Calculated properties

With HSE06, we obtain for Li2ZnB2O5 (P21) a calculated min. direct gap of 6.55 eV and an energy relative to competing phases of 27 meV atom⁻¹.
Calculations on HgIBr (Pmn21) with HSE06 yield a calculated min. direct gap of 2.49 eV. As measured, HgIBr (alloy, Cmc21) has a band gap of 2.7 eV (approximate absorption edge from UV-vis diffuse reflectance).
Calculations on Li4Ga2GeAs2 (I-4m2) with HSE06 yield a calculated min. direct gap of 0.65 eV.
Calculations on HfZrO2S2 (R-3m) with HSE06 yield a calculated min. direct gap of 2.57 eV.
With r2SCAN+U, we obtain for orthorhombic TmCrO3 (remark: 4f levels left out) a calculated min. direct gap of 3.08 eV. In experiments on it, the optical gap is 3.29 eV (from a Tauc plot for a direct gap, at an unstated temperature, by diffuse reflectance, on a powder).
With HSE06, we obtain for Rb2(N3)I (P4/mbm) a calculated min. direct gap of 5.36 eV.
Calculations on K2AgAuO4 (Amm2) with HSE06 yield a calculated min. direct gap of 2.76 eV.
Calculations on CsAlSiS4 (I-4) with HSE06 yield a calculated min. direct gap of 4.71 eV.
With HSE06, we obtain for CsGaO2 (I-42d) a calculated min. direct gap of 4.95 eV.
Calculations on AgAlSi2P4 (I-4) with HSEsol yield a calculated min. direct gap of 1.84 eV, a mass density of 3.40 g/cm3 and an energy relative to competing phases of -12 meV atom⁻¹.
With HSE06, we obtain for AcOI (P4/nmm) a calculated min. direct gap of 4.78 eV.
Calculations on spinel TiS2 with HSE06 yield a calculated min. direct gap of 0.18 eV.
With HSE06, we obtain for Pb2HgCl6 (P-1) a calculated min. direct gap of 4.09 eV.
Calculations on rocksalt RbF with PBE0 yield a calculated min. direct gap of 8.41 eV and a mass density of 3.77 g/cm3. As measured, it has a band gap of 10.3 eV (rock salt, mostly low-temperature values) and a density of 3.74 g/cm³ (rock-salt).
Calculations on Tl3VO4 (Imm2) with HSE06 yield a calculated min. direct gap of 3.58 eV.
With HSE06, we obtain for Cs3Au3As2 (P63mc) a calculated min. direct gap of 2.22 eV.
Calculations on ZnBe2N2 (P42/nmc) with HSE06 yield a calculated min. direct gap of 4.22 eV.
With r2SCANh, we obtain for RbNbO3 (R3m) a calculated min. direct gap of 4.73 eV, a mass density of 5.53 g/cm3 and an energy relative to competing phases of 34 meV atom⁻¹.
With HSE06, we obtain for BiTeI (P42/mmc) a calculated min. direct gap of 0.91 eV. As measured, BiTeI (P-3m1) has a band gap of 0.38 eV.
Calculations on Li3CuS2 (R-3c) with HSE06 yield a calculated min. direct gap of 3.90 eV.
With r2SCAN, we obtain for KBa2NbO5 (C2) a calculated min. direct gap of 3.26 eV.
Calculations on Li2EuGeO4 (I-42m) with r2SCAN yield a calculated min. direct gap of 0.22 eV.
Calculations on SnP2S6 (R3) with HSE06 yield a calculated min. direct gap of 2.22 eV.
With PBE, we obtain for Tl3BiBr6 (P21/c) a calculated min. direct gap of 2.47 eV.